Computed values

PdAg2, (001) film, about 9 Å thick ({110} on the underlying cubic axes) by DFT-LDA => electron work function 4.9 eV
monoclinic GeSi4C [Cm] by GGA-PBEsol => average volume per atom 17 Å3/atom
hexagonal AlRh3 [P63/mmc], (0001)-oriented surface, 4.3 Å thick layer by r²SCAN => mean NN distance 2.580 angstrom, height difference between the highest and lowest nuclei in the film 2.090 angstrom, minimum atomic pair distance r_min 2.580 angstrom
Si2CGe [P3m1], (11-20) surface, 6.9 Å film by GGA-PBE => surface formation energy 0.3 J m⁻²
Ca3NAs [Pm-3m] by GGA-PBE => a-axis lattice constant 4.770 angstrom, D_calc 3.200 g cm⁻³, mean NN distance 2.583 angstrom, average nearest-neighbor distance around As (CN = 12) 3.373 angstrom
Sb2SeTe2, As replacing Te (6-fold site) in a sheet, 25% As doping by PBE+D3(BJ) (remark: doubtful) => electron work function 5.3 eV
BiSbTe2 [P3m1], neutral Sb interstitial, 36-atom cell by revTPSS (remark: doubtful) => net spin magnetization integrated over the cell 0.344 μ_B, maximum local spin moment 0.044 μ_B
hexagonal FeNi [P-6m2] by r²SCAN => net magnetization 1.7 μB/atom; vs measured: Fe0.5Ni0.5 (alloy, Fm-3m): saturation moment per atom = 1.69 μB (experimental value quoted from Swartzendruber et al.)
trigonal WNbSSe3 [P3m1], I replacing S, 1 out of 4 by GGA-PBE => electronic density of states near the Fermi level (within about 0.4 eV) 0.356 states/eV per atom
Sc2Se2Te, As substituting for Te in a sheet, 1 in 7 by vdW-DF-cx => electron work function 6.1 eV
tetragonal ordered BaHf0.5Zr0.5O3 [P4/mmm], F replacing O (next to 1 Hf and 1 Zr), 16.7% F doping by r²SCAN => a-axis lattice constant 4.197 angstrom, cell length c 8.526 angstrom, mean distance between the dopant and its 2 nearest neighbours 2.219 angstrom, ΔV_atom/V_atom 2.017 %
trigonal ordered In0.5Ga0.5S0.75Se0.25 [P3m1], Br replacing S (site 3 of 3), 1 out of 12 by HSE (remark: doubtful) => net spin magnetization integrated over the cell 0.000 μ_B, maximum local spin moment 0.000 μ_B